DFT results

CrSbF₈ (space group C2/c) was studied in r2SCAN+U+rVV10 (remark: the magnetic order is undecided), where its largest site-resolved magnetic moment equals 2.41 μ_B, its μ_0M_s equals 0.21 T and its energy change from FM to the most stable non-FM ordering equals 0.0 meV per magnetic atom. Within PBE+U, NiMn(PO₄)F (space group C2/c) is found to have a largest site-resolved magnetic moment of 4.24 μ_B, a μ_0M_s of 0.00 T and an energy change from FM to the most stable non-FM ordering of -13 meV per magnetic atom. Pb2NiO4 (space group P-1) was studied in r2SCAN+U, where its largest site-resolved magnetic moment equals 1.68 μ_B, its μ_0M_s equals 0.00 T and its energy change from FM to the most stable non-FM ordering equals -1 meV per magnetic atom. YOs₂O₆ (space group P2₁/m) was studied in r2SCAN, where its largest site-resolved magnetic moment equals 0.39 μ_B, its μ_0M_s equals 0.00 T, its absolute DOS spin polarization at E_F equals 0.0 % and its energy change from FM to the most stable non-FM ordering equals -8 meV per magnetic atom. Within r2SCAN, KCuAlF₆ (space group P4mm) is found to have a largest site-resolved magnetic moment of 0.73 μ_B, a μ_0M_s of 0.00 T and an energy change from FM to the most stable non-FM ordering of -56 meV per magnetic atom. Within r2SCAN, MnCoP (space group P6̄2m) is found to have a largest site-resolved magnetic moment of 3.15 μ_B, an absolute DOS spin polarization at E_F of 49 % and an energy change from FM to the most stable non-FM ordering of 8 meV per magnetic atom. BaCo4SnO7 (space group F-43m) was studied in r2SCAN+U, where its largest site-resolved magnetic moment equals 2.39 μ_B, its μ_0M_s equals 0.00 T and its energy change from FM to the most stable non-FM ordering equals -79 meV per magnetic atom. Within HSE06, MgPuO₂(OH)₄·2H₂O (space group I4) is found to have a largest site-resolved magnetic moment of 1.65 μ_B, a μ_0M_s of 0.15 T and an energy change from FM to the most stable non-FM ordering of 0.0 meV per magnetic atom. α-CoV2O6 (space group C2/m) was studied in r2SCAN+U, where its largest site-resolved magnetic moment equals 2.57 μ_B, its μ_0M_s equals 0.00 T and its energy change from FM to the most stable non-FM ordering equals -1 meV per magnetic atom. When CoV2O6 (C2/m) is measured, the ordered moment is 4.77 μB (for Co, 4 K, neutron powder diffraction) and the saturation moment per atom is 0.5 μB (powder, in a saturating field, 2 K, SQUID-VSM). NaCoSi₂O₆ (space group P4₃2₁2) was studied in r2SCAN, where its largest site-resolved magnetic moment equals 2.83 μ_B, its μ_0M_s equals 0.00 T and its energy change from FM to the most stable non-FM ordering equals -7 meV per magnetic atom. PaPo₂ (space group P4/nmm) was studied in r2SCAN+rVV10 (remark: the magnetic order is undecided), where its largest site-resolved magnetic moment equals 1.55 μ_B, its μ_0M_s equals 0.20 T, its absolute DOS spin polarization at E_F equals 79 % and its energy change from FM to the most stable non-FM ordering equals 0.9 meV per magnetic atom. CrVO3 (space group P-1) was studied in r2SCAN+U, where its largest site-resolved magnetic moment equals 2.41 μ_B, its μ_0M_s equals 0.00 T and its energy change from FM to the most stable non-FM ordering equals -26 meV per magnetic atom. Within r2SCAN, LiSr2NiH6 (space group Fm-3m) is found to have a largest site-resolved magnetic moment of 0.63 μ_B, a μ_0M_s of 0.00 T, an absolute DOS spin polarization at E_F of 0.0 % and an energy change from FM to the most stable non-FM ordering of -6 meV per magnetic atom. Within PBE, Ni2Hf3Ta2O13 (space group C2/m) is found to have a largest site-resolved magnetic moment of 1.53 μ_B, a μ_0M_s of 0.00 T and an energy change from FM to the most stable non-FM ordering of -22 meV per magnetic atom. Eu₂AsH₂ (space group P3̄m1) was studied in r2SCAN (remark: the magnetic order is undecided), where its largest site-resolved magnetic moment equals 6.45 μ_B, its μ_0M_s equals 1.49 T, its absolute DOS spin polarization at E_F equals 100 % and its energy change from FM to the most stable non-FM ordering equals 4 meV per magnetic atom. Cr₃Fe₃GeAs₂ (space group P6̄2m) was studied in PBE, where its largest site-resolved magnetic moment equals 2.51 μ_B, its μ_0M_s equals 0.00 T, its absolute DOS spin polarization at E_F equals 0.0 % and its energy change from FM to the most stable non-FM ordering equals -59 meV per magnetic atom. Within PBE, VMnRh2 (space group Fm-3m) is found to have a largest site-resolved magnetic moment of 3.61 μ_B, a μ_0M_s of 1.03 T, an absolute DOS spin polarization at E_F of 3 % and an energy change from FM to the most stable non-FM ordering of 31 meV per magnetic atom. Within r2SCAN+U, BaFeO₄ (space group Pnma) is found to have a largest site-resolved magnetic moment of 1.43 μ_B, a μ_0M_s of 0.00 T and an energy change from FM to the most stable non-FM ordering of -5 meV per magnetic atom. Within r2SCAN+U, NaCrF₃ (space group C2/c) (remark: the magnetic order is undecided) is found to have a largest site-resolved magnetic moment of 3.11 μ_B, a μ_0M_s of 0.71 T and an energy change from FM to the most stable non-FM ordering of 0.0 meV per magnetic atom. Within r2SCAN, NiScO₃ (space group R3) is found to have a largest site-resolved magnetic moment of 1.44 μ_B, a μ_0M_s of 0.23 T and an energy change from FM to the most stable non-FM ordering of 9 meV per magnetic atom. Sr₂ScOsO₆ (space group P2₁/m) was studied in r2SCAN, where its largest site-resolved magnetic moment equals 1.24 μ_B, its μ_0M_s equals 0.00 T and its energy change from FM to the most stable non-FM ordering equals -121.8 meV per magnetic atom. When Sr2ScOsO6 (P21/c) is measured, the ordered moment is 1.6 μB (powder, for Os, neutron diffraction). LiCuRuF₆ (space group C2) was studied in r2SCAN+rVV10, where its largest site-resolved magnetic moment equals 0.76 μ_B, its μ_0M_s equals 0.24 T and its energy change from FM to the most stable non-FM ordering equals 6 meV per magnetic atom. Within r2SCAN, BaLa2MnS5 (space group I4/mcm) is found to have a largest site-resolved magnetic moment of 3.99 μ_B, a μ_0M_s of 0.00 T and an energy change from FM to the most stable non-FM ordering of -25 meV per magnetic atom. When BaLa2MnS5 (I4/mcm) is measured, the ordered moment is 4.21 μB (for Mn, at 7 K, by neutron diffraction, on a powder). Within r2SCAN+U+rVV10, MgCoWCl₇ (space group C2/m) (remark: the magnetic order is undecided) is found to have a largest site-resolved magnetic moment of 2.68 μ_B, a μ_0M_s of 0.15 T and an energy change from FM to the most stable non-FM ordering of -12 meV per magnetic atom. RbNiO₂ (space group Pmmn) was studied in r2SCAN+rVV10 (remark: the magnetic order is undecided), where its largest site-resolved magnetic moment equals 1.72 μ_B and its μ_0M_s equals 0.00 T. Eu5Nb4MoO20 (space group C2/c) was studied in r2SCAN (remark: the magnetic order is undecided), where its largest site-resolved magnetic moment equals 6.11 μ_B, its μ_0M_s equals 0.92 T and its absolute DOS spin polarization at E_F equals 100 %. Within r2SCAN, Sr₂NiIrO₆ (space group R3̄) is found to have a largest site-resolved magnetic moment of 1.62 μ_B, a μ_0M_s of 0.00 T and an energy change from FM to the most stable non-FM ordering of -7 meV per magnetic atom. CsCrF₃ (space group I4/mcm) was studied in r2SCAN+rVV10, where its largest site-resolved magnetic moment equals 3.06 μ_B, its μ_0M_s equals 0.00 T and its energy change from FM to the most stable non-FM ordering equals -9 meV per magnetic atom. Al₃V(OH)₁₂ (space group P1) was studied in r2SCAN+rVV10 (remark: the magnetic order is undecided), where its largest site-resolved magnetic moment equals 1.54 μ_B, its μ_0M_s equals 0.12 T and its energy change from FM to the most stable non-FM ordering equals 0.0 meV per magnetic atom. Within r2SCAN, TmMnGe (space group Pnma) (remark: 4f moments left out) is found to have a largest site-resolved magnetic moment of 3.80 μ_B, a μ_0M_s of 0.00 T, an absolute DOS spin polarization at E_F of 0.0 % and an energy change from FM to the most stable non-FM ordering of -78 meV per magnetic atom. LiMn₆Zn₂Ge₄ (space group Amm2) was studied in r2SCAN, where its largest site-resolved magnetic moment equals 3.29 μ_B, its μ_0M_s equals 0.00 T, its absolute DOS spin polarization at E_F equals 0.0 % and its energy change from FM to the most stable non-FM ordering equals -91.6 meV per magnetic atom. Within PBE, NaCrVF₆ (space group P4₂nm) is found to have a largest site-resolved magnetic moment of 2.72 μ_B, a μ_0M_s of 0.61 T, an absolute DOS spin polarization at E_F of 100 % and an energy change from FM to the most stable non-FM ordering of 9 meV per magnetic atom.